DFT results

With v2-sregTM, we obtain for Hf<sub>4</sub>TiSe<sub>8</sub>Te<sub>2</sub> (space group P3m1) a DOS near E<sub>F</sub> (about ±0.4 eV) of 0.270 states/eV per atom.

Calculations on BiSbTe2Se2 (space group Cm) (at 1 GPa) with DFT (PBEsol) (remark: doubtful: the cells may differ in a second way, such as a distortion that only some of them made, so their differences needn't come from the stated change) yield an a-axis length of 14.70 Å, a unit-cell parameter b of 4.185 Å, a unit-cell parameter c of 5.787 Å, a volumetric mass density of 6.971 g/cm³, an average nearest-neighbor distance of 2.782 Å and a smallest first-neighbour distance of selenium of 2.679 Å.

Calculations on SrAgAs (space group P6<sub>3</sub>/mmc) with r2SCAN meta-GGA yield a compression modulus of 55 GPa.

Calculations on Ta<sub>3</sub>CrW<sub>2</sub>C<sub>3</sub> (space group P3m1) with HSE06 hybrid DFT yield a calculated band gap of 0.0 eV.

Calculations on C36H22Br3N10 (space group P-1) (at 0.5 GPa) with MS-PBEl yield a net magnetic moment μ of 0.0 μB/atom.

Calculations on Ir<sub>3</sub>Co<sub>4</sub>Rh (space group P4mm) (at 1.5 GPa) with DFT (PBEsol) yield a calculated band gap of 0.0 eV.

With MACE-MPA-0 (machine-learned potential), we obtain for LuBiO<sub>4</sub> (space group P2<sub>1</sub>/c) a wavenumber of the lowest-lying optical phonon at the Brillouin zone centre (negative if imaginary) of 45.93 cm⁻¹.

Calculations on Ti<sub>2</sub>Ta<sub>2</sub>Nb<sub>2</sub>C<sub>3</sub> (space group C2/m) (-0.75% uniaxial strain along [100]) with r2SCAN meta-GGA yield a DOS near E<sub>F</sub> (about ±0.2 eV) of 0.451 states/eV per atom, a strain-induced change in total energy of 0.267 meV per atom and a uniaxial stress (+ tensile, − compressive) of -0.883 GPa.

Calculations on Hg<sub>3</sub>ZnS<sub>2</sub>Te<sub>2</sub> (space group P3m1) (+2.4% biaxial strain in the (0001) plane, other dimensions held) with r2SCAN meta-GGA yield a calculated band gap of 0.0 eV.

With r2SCAN meta-GGA, we obtain for GaNbO4 (space group Cmmm) a calculated min. direct gap of 2.038 eV.

Calculations on LaTa<sub>2</sub>Ge<sub>2</sub> (space group I4/mmm) with vdW-DF-cx yield a DOS near E<sub>F</sub> (about ±0.2 eV) of 0.336 states/eV per atom.

Calculations on AgAl<sub>2</sub>S<sub>4</sub> (space group P-42m) (+1% biaxial strain in the (001) plane) with HSE06 hybrid DFT yield a calculated band gap of 0.0 eV.

Calculations on MnFeSi<sub>2</sub> (space group Fm-3m) with OFR2 yield a DOS near E<sub>F</sub> (about ±0.2 eV) of 0.762 states/eV per atom and a mean Fermi speed of 3.274 10⁵ m/s.

Calculations on scheelite-type YVO4 (space group I41/a) (-1.2% biaxial strain in the (100) plane) with r2SCAN meta-GGA yield a mean atomic volume of 12 Å³ per atom. When unstrained YVO4 (I41/amd) is measured, the volume is 13.28 Å³/atom (diffraction).

Calculations on La2PtAs2 (space group P63/mmc) (+3% biaxial strain in the (0001) plane) with PET-OMAD-S (machine-learned potential) yield a strain-induced change in total energy of 17.93 meV per atom and an average in-plane stress (tensile positive) of 3.833 GPa.

Calculations on BaSn<sub>3</sub>S<sub>4</sub> (space group Cmmm) (on the lattice of BaPb3S4) with HSE06 hybrid DFT yield a calculated band gap of 0.6 eV.

Calculations on TiNb<sub>3</sub>CN<sub>3</sub> (space group P3m1) with r2SCAN meta-GGA yield an a-axis length of 3.051 Å, a unit-cell parameter c of 10.65 Å, a volumetric mass density of 7.356 g/cm³, an average nearest-neighbor distance of 2.177 Å, a smallest first-neighbour distance of niobium of 2.180 Å and a maximum distance from Nb to its first-shell neighbors of 2.299 Å.

Calculations on Mg<sub>6</sub>Pd<sub>8</sub>PbAs (space group P2/m) with MS-B86bl (remark: doubtful: it includes the strain energy of another functional's geometry) yield an E<sub>form</sub> of -0.6 eV/atom.

Calculations on InAl5As5Sb (space group Cm) with GLLB-SC yield a calculated min. direct gap of 2.062 eV.

With DFT (PBEsol), we obtain for ScSiIO6 (space group P312) an energy at which optical absorption first reaches 10 per micrometre of 2.059 eV, a R at 589 nm of 35.49 %, an index of refraction at 193 nm of 1.466, an absorption index k at 193 nm of 1.559 and a wavenumber of the lowest-lying optical phonon at the Brillouin zone centre (negative if imaginary) of -140.4 cm⁻¹.

With optB88-vdW, we obtain for Hf5AlRh4 (space group P4/mmm) a DOS near E<sub>F</sub> (about ±0.2 eV) of 0.806 states/eV per atom.

Calculations on PtFe<sub>15</sub> (space group Pm-3m) with r2SCAN meta-GGA yield a DOS near E<sub>F</sub> (about ±0.4 eV) of 0.608 states/eV per atom, a spin polarisation near the Fermi level of -42.90 % and a maximum spin magnetic moment on a single atom of 2.701 Bohr magnetons.

With OFR2, we obtain for NbMnPd<sub>6</sub> (space group P4/mmm) a mean atomic volume of 15 Å³ per atom.

With PET-OMat-S (machine-learned potential), we obtain for Mn4Se2STe (space group I-42m) (remark: not the ground state) a compression modulus of 42 GPa.